{"compound": "CuPdHf4", "space_group": "P4/mmm, No. 123", "system": "neutral interstitial H atom, 54-atom cell, from the pure elements", "method": "PET-OMAD-S (machine-learned potential)", "formation energy [eV]": -0.56}
{"compound": "iridium monosilicide (IrSi)", "space_group": "P2_1/c, No. 14", "system": "(010) facet, 11.4 Å film", "experiment": "IrSi (Pnma): work function 5.08 eV (photoemission in UHV)", "method": "r2SCAN+SOC", "work function [eV]": 4.77}
{"compound": "Tl3Sr5", "space_group": "Fmmm, No. 69", "system": "neutral Tl monovacancy (site 1 of 3), 32-atom cell, Tl-rich", "method": "r2SCAN+SOC", "remark": "doubtful: it includes the strain energy of another functional's geometry", "formation energy [eV]": 1.54}
{"compound": "A15 AlMo3", "space_group": "Pm-3n, No. 223", "system": "Zr substituting for Al, 1 in 8", "method": "mBEEF", "density of states within about 0.4 eV of the Fermi level [states/eV per atom]": 0.467}
{"compound": "VAg3S3Se", "space_group": "R3m, No. 160", "method": "SCAN", "remark": "doubtful", "electron effective mass [electron masses]": 4.10}
{"compound": "Sn2Pb3S4Se", "space_group": "I4mm, No. 107", "method": "PBEsol", "formation energy [eV per atom]": -0.52}
{"compound": "PdAl2", "space_group": "Fm-3m", "system": "In substituting for Al, 1 in 32", "method": "r2SCAN", "remark": "doubtful", "density of states within about 0.4 eV of the Fermi level [states/eV per atom]": 0.328}
{"compound": "GaZnAuTi", "space_group": "Pmmm, No. 47", "system": "neutral Ga-on-Au antisite defect, 32-atom cell", "method": "r2SCAN", "mean outward shift of the defect site's first shell of neighbours [Å]": -0.015, "largest shift of a host atom [Å]": 0.104}
{"compound": "In3AgNi2", "space_group": "Cmmm, No. 65", "method": "r2SCAN", "lattice constant a [Å]": 5.587, "lattice constant b [Å]": 9.129, "lattice constant c [Å]": 4.407}
{"compound": "Sn6CuAu5 (11-20) surface", "space_group": "P-31m, No. 162", "system": "3.7 Å film", "method": "PBEsol", "work function [eV]": 4.39}
{"compound": "NiFeB2 (010) surface", "space_group": "P2_1/m, No. 11", "system": "4.5 Å film", "method": "r2SCAN", "magnetic moment [μB per atom]": 0.40}
{"compound": "MoV4", "system": "(0001) slab, about 9 Å thick ({111} on the underlying cubic axes), with Ta for the outermost V", "method": "LDA", "density of states within about 0.2 eV of the Fermi level [states/eV per atom]": 1.534}
{"compound": "Cu7Pt4Rh", "space_group": "P-3m1, No. 164", "system": "Ag substituting for Pt (site 1 of 2), 25% Ag", "method": "PBEsol", "density of states within about 0.4 eV of the Fermi level [states/eV per atom]": 0.521}
{"compound": "Ti2Ge", "space_group": "I4/mcm, No. 140", "method": "HSE06", "density of states within about 0.2 eV of the Fermi level [states/eV per atom]": 0.342}
{"compound": "theta-tantalum nitride", "system": "Cl substituting for N, 1 in 18", "method": "r2SCAN+rVV10", "density of states within about 0.4 eV of the Fermi level [states/eV per atom]": 0.144}
{"compound": "As2O3", "space_group": "P21", "system": "sheet, 2 layers", "method": "HSE06+D3", "ionization energy [eV]": 6.69}
{"compound": "NiFe5B6", "space_group": "Amm2, No. 38", "method": "HSE06", "density of states within about 0.4 eV of the Fermi level [states/eV per atom]": 0.258, "spin polarisation near the Fermi level [%]": -34.98, "largest spin moment on one atom [μB]": 2.435}
{"compound": "InAu2Tm2", "space_group": "P4/mbm, No. 127", "method": "LDA", "density of states within about 0.2 eV of the Fermi level [states/eV per atom]": 6.659, "spin polarisation near the Fermi level [%]": -91.84, "largest spin moment on one atom [μB]": 1.281}
{"compound": "HgSn5Se6 (010) surface", "space_group": "C2/m, No. 12", "system": "12.5 Å film", "method": "PBEsol", "electron affinity [eV]": 4.04}
{"compound": "Be12Au", "space_group": "I4/mmm", "system": "Ag substituting for Au, 1 in 4", "method": "r2SCAN+D3(BJ)", "density of states within about 0.4 eV of the Fermi level [states/eV per atom]": 0.227}
{"compound": "AgNiCa2C", "space_group": "P4/mmm, No. 123", "method": "PBEsol", "density of states within about 0.4 eV of the Fermi level [states/eV per atom]": 0.389}
{"compound": "Pd2W (100) surface", "space_group": "Immm, No. 71", "system": "6.9 Å film", "method": "r2SCAN", "surface energy [J/m²]": 2.57}
{"compound": "sodium hydrogen difluoride (NaHF2)", "space_group": "Pnnm, No. 58", "system": "(001) facet, 6.9 Å film", "method": "SCAN+rVV10", "electron affinity [eV]": 1.28}
{"compound": "Pd4YSb2 (001) surface", "space_group": "P4_2/mnm, No. 136", "system": "10.8 Å film", "method": "SevenNet-0 (machine-learned potential)", "surface energy [J/m²]": 0.93}
{"compound": "Ag4Lu", "space_group": "C2/m, No. 12", "method": "HISS", "density of states within about 0.4 eV of the Fermi level [states/eV per atom]": 0.245}
{"compound": "Ta2Ni3Zn", "space_group": "P63/mmc", "method": "r2SCAN", "volume [Å³ per atom]": 13.0}
{"compound": "kyanite (Al2SiO5)", "space_group": "P-1", "system": "Mn substituting for Al (site 4 of 4), 1 in 8", "method": "HSE06", "lattice constant a [Å]": 5.634, "lattice constant b [Å]": 7.199, "lattice constant c [Å]": 7.874, "mean distance from the doped site to its 6 nearest neighbours [Å]": 1.992, "change in volume per atom [%]": 1.982}
{"compound": "Y8C4Bi", "space_group": "C2/m, No. 12", "system": "neutral C monovacancy (site 2 of 2), 26-atom cell", "method": "OFR2", "density of states within about 0.4 eV of the Fermi level [states/eV per atom]": 0.838}
{"compound": "ordered W0.625Mo0.375 (10-10) surface", "space_group": "R32, No. 155", "system": "4.1 Å film", "method": "PBEsol", "calculated band gap [eV]": 0.00}
{"compound": "CsF2", "space_group": "I4/mmm, No. 139", "system": "K substituting for Cs, 20% K", "method": "optB88-vdW", "density of states within about 0.4 eV of the Fermi level [states/eV per atom]": 0.653}
{"compound": "ZnCaBa", "space_group": "C2/m, No. 12", "method": "r2SCAN", "volume [Å³ per atom]": 38.9}
{"compound": "Hf3P", "space_group": "Cmcm", "system": "(010) surface, 5.1 Å film", "method": "SOGGA", "remark": "doubtful: it includes the strain energy of another functional's geometry", "surface energy [J/m²]": 2.15}